{"compound": "quartz (SiO2)", "space_group": "P3221", "system": "+1% uniaxial strain parallel to [0001]", "experiment": "unstrained SiO2 (P3121): volume = 12.58 Å³/atom (diffraction)", "method": "GAM", "atomic volume [Å^3/atom]": 13.1}
{"compound": "CaCoRuGe2", "space_group": "I-4m2", "method": "GAM", "atomic volume [Å^3/atom]": 17.6}
{"compound": "L10 MnPd", "space_group": "P4/mmm", "experiment": "volume = 14.84 Å³/atom (diffraction)", "method": "PET-OMat-S (machine-learned potential)", "remark": "not the ground state", "atomic volume [Å^3/atom]": 15.2}
{"compound": "Ga2Al2As2PSb", "space_group": "P2", "method": "r2SCAN+SOC", "atomic volume [Å^3/atom]": 23.7}
{"compound": "KCoO2", "space_group": "P4/nmm", "system": "-2% equibiaxial strain in (001)", "experiment": "unstrained KCoO2 (P4/nmm): volume = 14.36 Å³/atom (diffraction)", "method": "HSE06", "remark": "not the ground state", "atomic volume [Å^3/atom]": 14.2}
{"compound": "Hf3CO2", "space_group": "Immm", "system": "+2% biaxial strain in the (001) plane", "method": "HISS+SOC", "atomic volume [Å^3/atom]": 12.2}
{"compound": "Sc2RuIr", "space_group": "Cmmm", "method": "HSE06", "atomic volume [Å^3/atom]": 16.3}
{"compound": "AlN", "space_group": "F-43m", "system": "-0.75% uniaxial strain parallel to [111]", "experiment": "unstrained AlN (P63mc): volume = 10.43 Å³/atom (diffraction)", "method": "MEAM (force field)", "atomic volume [Å^3/atom]": 10.4}
{"compound": "Sr4SeSBr4", "space_group": "C2/m", "method": "PET-MAD-S 1.6+D3(BJ) (machine-learned potential)", "atomic volume [Å^3/atom]": 33.1}
{"compound": "NaCaBN2", "space_group": "I-4m2", "method": "LDA", "atomic volume [Å^3/atom]": 16.9}
{"compound": "K2PbHgCl6", "space_group": "R3", "method": "r2SCAN", "atomic volume [Å^3/atom]": 30.8}
{"compound": "Hf3GeO8", "space_group": "Pmmm", "method": "BEEF-vdW", "atomic volume [Å^3/atom]": 12.1}